Within HISS, AsTeU in P4/nmm (+1.5% biaxial strain in the (001) plane) is found to have an atomic volume of 25.9 A^3/atom. In experiments on unstrained AsTeU (P4/nmm), the volume is 25.36 Å³/atom (diffraction).
bismuth iridate in Fd3̄m (-1.6% uniaxial strain along [111]) was studied in r2SCAN, where its atomic volume equals 12.6 A^3/atom.
Within LDA, PtAuAs2 in P-3m1 is found to have an atomic volume of 18.8 A^3/atom.
HfNiSi₃ in P2/m (+1.6% biaxial strain in the (100) plane) was studied in PBEsol, where its atomic volume equals 14.9 A^3/atom.
Within SOGGA11, MnSn₂Zr₆ in P6̄2m (at 4 GPa) is found to have an atomic volume of 21.4 A^3/atom.
Within MACE-MPA-0 (machine-learned potential), BaCu2TiS4 in I222 (at 3 GPa) is found to have an atomic volume of 21.6 A^3/atom.
Ge₂Ir₂U in I4/mmm (+2% biaxial strain in the (001) plane) was studied in HSE06 (remark: not the ground state; doubtful), where its atomic volume equals 18.4 A^3/atom.
As₄B₂In₃Sb in Imm2 was studied in PBEsol, where its atomic volume equals 22.7 A^3/atom.